Calculated properties

PET-OMAD-S (machine-learned potential) predicts that AlB2-type TiB2 (P6/mmm) has a mean atomic volume of 8.4 Å³ per atom. Experimentally, it has a volume of 8.55 Å³/atom (diffraction).

r²SCAN+SOC gives AgC₆ (P6/mmm) a mean atomic volume of 13.9 Å³ per atom.

DFT (PBE) gives Lu₂Ge₂O₅ (P3̄m1) (at 6 GPa) (remark: doubtful) a mean atomic volume of 13.4 Å³ per atom.

MEAM (force field) gives PdNi (P6̄m2) (+1.5% biaxial strain in the (10-10) plane) a mean atomic volume of 13.4 Å³ per atom.

DFT (PBEsol) predicts that BiAsPI (P3m1) (at 2 GPa) has a mean atomic volume of 25.1 Å³ per atom.

DFT (PBEsol) predicts that LiB (P63/mmc) has a mean atomic volume of 10.7 Å³ per atom.

PET-OMAD-S+D3(BJ) (machine-learned potential) predicts that laitakarite (Bi₄Se₃) (-0.8% biaxial strain in the (0001) plane) has a mean atomic volume of 27.9 Å³ per atom. As measured, unstrained Bi4Se3 (R-3m) has a volume of 30.08 Å³/atom (diffraction).

PBE+D3(BJ) gives WMoS₄ (P6̄m2) (+3% biaxial strain in the (0001) plane) a mean atomic volume of 18.2 Å³ per atom.

DFT (PBEsol) gives ScGaO₃ (Pnma) a mean atomic volume of 10.0 Å³ per atom.

PET-OMat-S (machine-learned potential) predicts that ScAlSi (P-6m2) has a mean atomic volume of 17.8 Å³ per atom.

DFT (PBEsol) predicts that ZrTi3Si4 (Pm) (+1.5% biaxial strain in the (001) plane) has a mean atomic volume of 15.5 Å³ per atom.

LDA+SOC gives Al₂AsSb (P3m1) a mean atomic volume of 25.3 Å³ per atom.

DFT (PBEsol) gives PbSeO3 (P21/m) a mean atomic volume of 15.6 Å³ per atom. When PbSeO3 (P21/m) is measured, the volume is 15.93 Å³/atom (diffraction).

PBE+D3(BJ) gives WMoS2Se2 (P3m1) (-2.4% biaxial strain in the (0001) plane) a mean atomic volume of 17.8 Å³ per atom.

DFT (PBEsol) predicts that MnFe₂ (C2/m) (-1.5% uniaxial strain along [100]) (remark: doubtful) has a mean atomic volume of 10.3 Å³ per atom.

r2SCAN meta-GGA gives Pd2SiGe (P21) (-1% uniaxial strain along [010]) (remark: doubtful: it relaxed to a cell whose proportions differ from the given one's by over 8%) a mean atomic volume of 16.1 Å³ per atom.

PET-MAD-S 1.6 (machine-learned potential) gives LaIr₃Si₂ (P6/mmm) (at 2.5 GPa) a mean atomic volume of 16.6 Å³ per atom.

DFT-LDA predicts that InGaO2 (R3m) has a mean atomic volume of 15.3 Å³ per atom.

PET-OMat-S (machine-learned potential) gives GeSi₃O₈ (P3) a mean atomic volume of 16.6 Å³ per atom.

DFT (PBEsol) gives Li₂TaNbO₆ (R3) (+1% uniaxial strain along [0001]) a mean atomic volume of 10.6 Å³ per atom.

PW91 predicts that hafnium titanate (P4/nbm) (started as Pban) has a mean atomic volume of 10.6 Å³ per atom.

GFN1-xTB (tight binding) gives hexagonal boron nitride (+0.75% biaxial strain in the (0001) plane) a mean atomic volume of 9.3 Å³ per atom. In the lab, unstrained BN (P63/mmc) shows a volume of 9.04 Å³/atom (diffraction).

MACE-MPA-0 (machine-learned potential) predicts that Zn₄TeO₇ (F4̄3m) has a mean atomic volume of 13.8 Å³ per atom.

r2SCAN meta-GGA gives Ag₃In (P3̄m1) a mean atomic volume of 18.9 Å³ per atom. In experiments on Ag3In (Pm-3m), the volume is 17.79 Å³/atom (diffraction).

PET-OMat-S (machine-learned potential) predicts that Ta₂Si₆CGe₇ (P3m1) has a mean atomic volume of 20.6 Å³ per atom.

DFT (PBE) predicts that PX-phase PTO (-2.25% biaxial strain in the (110) plane) has a mean atomic volume of 14.9 Å³ per atom. As measured, unstrained PbTiO3 (I4/m) has a volume of 14.65 Å³/atom (293 K, diffraction).

PET-OMat-S (machine-learned potential) predicts that KNaSi7 (P3m1) has a mean atomic volume of 20.0 Å³ per atom.

GFN1-xTB (tight binding) gives SiGe₃ (P3m1) a mean atomic volume of 23.7 Å³ per atom.

PET-OMat-S (machine-learned potential) predicts that In2GaSb3 (Imm2) has a mean atomic volume of 34.3 Å³ per atom.

DFT (PBE) predicts that Sc₂InAlN₄ (Pmmm) (-0.75% biaxial strain in the (001) plane) has a mean atomic volume of 11.1 Å³ per atom.

PET-OMAD-S (machine-learned potential) predicts that NaYPb₂O₆ (P4/mmm) (at 4 GPa) has a mean atomic volume of 14.2 Å³ per atom.

r2SCAN meta-GGA predicts that Cs₂CuInI₆ (Fm3̄m) (at 1 GPa) has a mean atomic volume of 38.3 Å³ per atom.